Calculated properties

[r²SCAN] NiRuSi (F-43m): cell volume per atom = 13.7 Å³/atom
[PET-MAD-S 1.6 (machine-learned potential)] AlN (P-6m2): cell volume per atom = 8.6 Å³/atom [lab value: AlN (P63mc): volume 10.43 Å³/atom (diffraction)]
[PBE0@PBE] Sn2S3Se (P3m1), +1% biaxial strain in the (0001) plane: calculated minimum vertical band gap = 2.637 eV
[r²SCAN] Ag2AuBi2 (Cmce): lattice parameter a = 10.84 angstrom, b = 8.752 angstrom, length of lattice vector c = 4.967 angstrom, mass density = 11.71 g/cm³, average distance from each atom to its closest neighbor = 2.927 angstrom, d_min(Ag–first shell) = 2.862 angstrom